Within r2SCAN+rVV10, o-TbMnO₃ (remark: without LO-TO splitting) is found to have a highest zone-center phonon of 656 cm-1. In experiments on it, the highest zone-centre phonon is 644.4 cm⁻¹ (orthorhombic perovskite, single crystal, 300 K, far-infrared reflectivity).

Within PBE+D3, PbVO2(SeO3)F (space group Pbca) is found to have a lattice constant a of 8.176 Å, a lattice constant b of 13.043 Å and a lattice constant c of 9.883 Å. Experiment gives it a = 8.147, b = 13.026, c = 9.812 Å (293 K, diffraction, on the paper's own axes).

Nb₄AlC₃ (niobium aluminum carbide) (space group P6₃/mmc) was studied in HSE06+D3, where its isotropic shear modulus equals 181 GPa, its isotropic Young's modulus equals 439 GPa, its isotropic Poisson's ratio equals 0.216, its elastic constant C11 equals 504 GPa, its elastic constant C12 equals 144 GPa and its elastic constant C13 equals 154 GPa. In experiments on it, the shear modulus is 127 GPa (413 MAX phase), the Young's modulus is 306 GPa (413 MAX phase) and the Poisson's ratio is 0.2 (413 MAX phase).

Within r2SCAN+D3, Cr5Si3 (space group I4/mcm) is found to have a formation energy of -0.24 eV/atom. In the lab, it shows a formation enthalpy of -270 kJ/mol, or -0.35 eV/atom.

Within r2SCAN, C14 YOs2 (space group P63/mmc) is found to have a formation energy of -0.33 eV/atom. As measured, YOs2 (P63/mmc) has a formation enthalpy of -74.4 kJ/mol (powder, direct synthesis calorimetry at 1473 K).

SnF₄ (tin fluoride) (space group I4/mmm) was studied in r2SCAN, where its volume equals 13.1 Å³/atom. Experiment gives SnF4 (I4/mmm) a volume of 13.01 Å³/atom (diffraction).

Within G₀W₀@HSE06, LiGaSe2 (space group Pna21) (on the r2SCAN structure) is found to have a theoretical least direct gap of 3.96 eV. In the lab, LiGaSe2 (Pna21) shows a band gap of 3.34 eV (single crystal, 298 K).

double perovskite Sr₂CaWO₆ (space group P2₁/c) was studied in PBE, where its lattice constant a equals 5.795 Å and its cell angle β equals 125.19 degrees. Measurements on it find a = 5.77, b = 5.854 Å (powder X-ray diffraction, on the paper's own axes).